Experiment gives NiGe (Pnma) a volume of 13.40 Å³/atom (diffraction). orthorhombic NiGe (Pnma) was studied in vdW-DF-C09, where its average volume per atom equals 13 Å³ per atom.